PBEsol predicts that trigonal intermetallic Nb4V3Mo2 (P-3m1) has a stiffness matrix element C33 of 273.1 GPa, a stiffness matrix element C44 of 63.60 GPa, a polycrystalline Poisson's ratio ν (Hill average) of 0.389, a longitudinal sound velocity vl (polycrystalline) of 5.626 km/s, a polycrystalline transverse sound velocity of 2.401 km/s and a ΘD (elastic) of 323.9 K.
r²SCAN+rVV10 predicts that hexagonal zirconium molybdenum selenide ZrMoSe4 (P-6m2) has a density of 6.059 g/cm³, an avg. NN distance rNN of 2.617 Å, a cell parameter a of 3.499 Å, a c lattice constant of 13.00 Å and a mean bond length between the Zr site and its 6 nearest neighbours of 2.660 Å.
PBEsol predicts that rhombohedral Hg7S2Te5 (R3m) has a V/N of 31.8 A^3/atom.
Experiment gives PVO4 (Cmcm) an ordered moment of 0.8 μB (for V, 2 K, neutron powder diffraction). rSCAN predicts that PVO4 (I41/amd) has an average DOS within approximately ±0.4 eV of the Fermi level of 0.247 states/eV per atom, a spin polarization near the Fermi level of 100 % and a maximum spin magnetic moment on a single atom of 1.943 Bohr magnetons.
PBEsol gives tetragonal CdMgSSe (P-4m2) a static dielectric constant κ of 8.5.
HSE06 gives orthorhombic intermetallic Ba4ZnCd (Cmmm) (under biaxial strain of -4.5% in the (001) plane) a V/N of 43.5 A^3/atom.
In the lab, AuCu (P4/mmm) shows a volume of 14.39 Å³/atom (diffraction). PBEsol predicts that AuCu (P213) has a V/N of 14.6 A^3/atom.
HSE06 gives LaPt4Ag (F-43m) an average DOS within approximately ±0.2 eV of the Fermi level of 0.565 states/eV per atom.
vdW-DF-cx predicts that tetragonal intermetallic HfTiCu (P4/nmm) has an average DOS within approximately ±0.2 eV of the Fermi level of 0.629 states/eV per atom.
N12 gives VCuAs (P4/nmm) a V/N of 13.7 A^3/atom.
PBEsol predicts that triclinic BaCaSeS (P1) has a V/N of 28.4 A^3/atom.
BEEF-vdW gives rhombohedral SnGe2C (R3m) a V/N of 20.4 A^3/atom.
HSE06 gives Zr2PdCu (P4/mmm) an average DOS within approximately ±0.2 eV of the Fermi level of 0.724 states/eV per atom and a Fermi-surface average of vF of 3.537 10⁵ m/s.
MACE-MPA-0 (machine-learned potential) gives PtAuGa (P63/mmc) a V/N of 16.2 A^3/atom.
LDA predicts that cubic strontium aluminum oxide Sr3AlO (Pm-3m) has a polycrystalline Poisson's ratio ν (Hill average) of 0.297, a longitudinal sound velocity vl (polycrystalline) of 4.432 km/s, a polycrystalline transverse sound velocity of 2.383 km/s and a ΘD (elastic) of 268.3 K.
HSE06 predicts that cubic intermetallic ZrAuGa (F-43m) (uniaxial [001] strain of +1.5%, laterally clamped) has a theoretical minimum direct band gap of 0.962 eV.
r²SCAN predicts that rhombohedral lanthanum cobalt hydride LaCoH6 (R-3m) (remark: without LO-TO splitting) has a highest-frequency Γ mode without LO–TO splitting of 1975 cm⁻¹.
Experimentally, Ga (Cmcm) has a volume of 18.63 Å³/atom (220 K, diffraction). r²SCAN predicts that hcp Ga (P6_3/mmc) has a V/N of 18.0 A^3/atom.
PET-OMat-S (machine-learned potential) predicts that orthorhombic Cs2VI3F (Immm) (uniaxial strain ∥ [010]: +1%) (remark: without LO-TO splitting) has a highest-frequency Γ mode without LO–TO splitting of 277 cm⁻¹.
optB88-vdW predicts that WSTe (R3m) (-1.5% biaxial strain in the (0001) plane) has a strain energy Es of 6.574 meV per atom and a mean biaxial stress (tension positive) of -3.211 GPa.
SOGGA predicts that tetragonal intermetallic HfTiWSn (P4mm) has a theoretical bandgap energy of 0.00 eV.
PET-OMAD-S (machine-learned potential) predicts that tetragonal strontium calcium oxide SrCaO2 (P4/mmm) (remark: without LO-TO splitting) has a highest-frequency Γ mode without LO–TO splitting of 367 cm⁻¹.
PET-OMat-S (machine-learned potential) predicts that Ba2Au2Zn (Immm) has a lowest optical-branch frequency at the BZ center (negative for an imaginary mode) of 44.05 cm⁻¹.
MEAM (force field) gives CoPt8 (I4/mmm) (+1.5% biaxial strain in the (001) plane, other dimensions held) (remark: without LO-TO splitting) a highest-frequency Γ mode without LO–TO splitting of 167 cm⁻¹.